Calculated properties

B3LYP gives Ag8CeLa7O16 [R-3m] a calculated band gap of 2.55 eV.
r²SCAN predicts that CrLiO4Ti [Imma] has a maximum local moment m_max of 2.36 μ_B, a saturation magnetic polarisation J_s of 0.00 T and a lowest energy among non-FM spin configurations, referenced to FM of -35 meV per magnetic atom.
r²SCAN gives In3Se4 [C2/m] a volume of 27.7 Å3/atom.
r2SCAN+rVV10 gives orthorhombic O5TiY2 a mass density of 4.78 g/cm³, an E_compound − E_competing phases of -12 meV atom⁻¹ and an E_coh of 7.27 eV atom⁻¹.
r²SCAN gives the (101) Hf5N6Zr surface [C2/m] an E_vac − E_F of 2.15 eV.
r2SCAN+rVV10 predicts that AsGe2Te3 [Immm] has a calculated band gap of 0.00 eV.
r²SCAN predicts that O12S3Y2 [R-3c] has a r2SCAN electronic dielectric constant of 2.32.
r²SCAN gives a neutral sulfur-site vacancy in AuBaLaS3 [Pnma] (S-rich limit) an E_form of 2.81 eV.
r2SCAN+rVV10 predicts that In2MgO4 [Imma] has a net magnetic moment μ of 0.00 Bohr magnetons per atom.
HSEsol predicts that Al16CdPb7Te32 [I422] has a formation energy per atom of -0.51 eV atom⁻¹.
a learned potential, on slabs that it relaxed and DFT didn't gives AlO4V2 [Fd-3m] (face: (0 0 1)) an average surface energy of the equilibrium crystal shape from slabs relaxed with a machine-learned potential rather than DFT of 2.08 J m⁻², a surface area share of the dominant form in the equilibrium morphology (slabs relaxed by ML potential, not DFT) of 54 %, a flatness of the equilibrium crystal shape from slabs relaxed with a machine-learning potential rather than DFT of 1, an elongation of the Wulff polyhedron based on surface slabs relaxed by a machine-learned force field instead of DFT of 1, a sphericity of the equilibrium crystal shape from slabs relaxed with a machine-learning potential rather than DFT of 0.96 and an area fraction of {001} facets in the Wulff shape (MLIP-relaxed slabs, no DFT relaxation) of 3.9 %.
r²SCAN predicts that Pd5Sr [P6/mmm] has a volume of 18.6 Å3/atom. In the lab, it shows a volume of 18.66 Å³/atom (diffraction).
r2SCAN+rVV10 gives Cs2PSe5 [P-1] a volume of 34.6 Å3/atom.
the study of doping limits (r2SCAN, against HSE06's band edges) gives O4PbZr [I41/a] an n-type Fermi-level pinning position below the conduction band edge of 0.56 eV and a p-type pinning energy relative to the VBM of 1.44 eV.
r²SCAN gives C3Nb4Sn [P63/mmc] a mass density of 8.08 g/cm³, an E_compound − E_competing phases of 26 meV atom⁻¹, an E_coh of 7.06 eV atom⁻¹ and a D(E_F) of 0.42 per eV per atom.
HSE predicts that Ca2Fe2GaLaO8 [Pmc21] has a calculated direct gap E_g^dir of 3.61 eV, a mass density of 5.12 g/cm³ and an E_compound − E_competing phases of 0 meV atom⁻¹.